r²SCAN gives MnBa2SeO6 (P4/mmm, no. 123) (remark: not the ground state) a density of states within about 0.2 eV of the Fermi level of 0.107 states/eV per atom, a spin polarisation near the Fermi level of 37.40 % and a largest spin moment on one atom of 3.069 μB.
revTPSS predicts that Zr3Sr4O10 (I4/mmm, no. 139) has a calculated band gap of 3.35 eV.
HSE predicts that SnPbS2 (Amm2, no. 38) (constrained to the PbSnSe2 lattice) (remark: doubtful) has a hole mass (harmonic mean over directions) of 0.311 m_e.
SevenNet-0 (machine-learned potential) gives Ga7Ag2LaCa2 (R-3m, no. 166) a bulk modulus of 59 GPa.
MACE-MPA-0 (machine-learned potential) gives Ga4Ir2Sc (R-3m, no. 166) a volume of 16.5 Å³/atom.
optPBE-vdW predicts that MnP-type palladium monosilicide (4.5 GPa) has a volume of 14.9 Å³/atom. In experiments on PdSi (Pnma) at ambient pressure, the volume is 14.51 Å³/atom (diffraction).
HSE gives Ga2Au5Ca (Immm, no. 71) a density of states within about 0.2 eV of the Fermi level of 0.339 states/eV per atom.
evGW0@r2SCAN predicts that AlScHgSe2Te2 (C2, no. 5) has a calculated smallest direct gap of 2.360 eV.
DFT-LDA predicts that CdCu2GeSeS3 (P1, no. 1) has an electron effective mass of 0.08 m_e.
SevenNet-l3i5 (machine-learned potential) predicts that Sr4CaTe5 (R-3m) has an elastic constant C44 of 20.71 GPa, a Poisson's ratio (Hill average) of 0.293, a longitudinal speed of sound in a polycrystal of 3.410 km/s, a transverse speed of sound in a polycrystal of 1.846 km/s and an elastic Debye temperature of 184.3 K.
HSE12s gives Pt3Fe (I4/mmm, no. 139) (remark: doubtful) a volume of 14.8 Å³/atom. As measured, Pt3Fe (Pm-3m) has a volume of 14.42 Å³/atom (diffraction).
r2SCAN+D3(BJ) predicts that AlSCl (R3m) (+1.6% uniaxial strain along [11-20], other dimensions held) has a calculated band gap of 4.01 eV.
HISS+SOC gives WTiRb2N4 (I-4, no. 82) a volume of 18.3 Å³/atom.
SG4 gives Ag2Ba (P6/mmm, no. 191) a bulk modulus of 37 GPa.
HSE06+D3 predicts that C4H12CuN2O4 (P21/c, no. 14) (1 GPa) has a calculated band gap of 3.90 eV.
HSE gives HoAgRb2F6 (I4/m, no. 87) a largest spin moment on one atom of 3.928 μB.
AK13 gives ScCsS2 (R-3m, no. 166) an electron effective mass of 1.06 m_e.
PET-OMat-S (machine-learned potential) gives Al5Mn6Ge (Cmmm, no. 65) a volume of 12.6 Å³/atom.
HISS predicts that Fe2Cr3O12 (P21/c) (on the lattice of Fe2Se3O12) has a calculated band gap of 3.64 eV.
r²SCAN gives Pd4Sr2Si3 (I-4m2, no. 119) a density of 6.297 g/cm³, a mean distance to the nearest neighbour of 2.613 Å, a lattice constant a of 4.346 Å, a lattice constant c of 19.13 Å and a mean distance from the Pd site to its first shell of neighbours of 2.481 Å.
r²SCAN gives ScNbRuIn (P4mm) a density of states within about 0.2 eV of the Fermi level of 0.749 states/eV per atom and a mean Fermi velocity of 2.521 10⁵ m/s.
GGA-PBEsol predicts that LiPdSr2As2 (Pmma, no. 51) has a density of states within about 0.4 eV of the Fermi level of 0.345 states/eV per atom.
TASK predicts that InAl3Ga2N6 (P1, no. 1) has a calculated band gap of 3.35 eV.
GGA-PBEsol gives Ag2Au8NbTi (P4/mmm, no. 123) a magnetic moment of 0.02 μB/atom.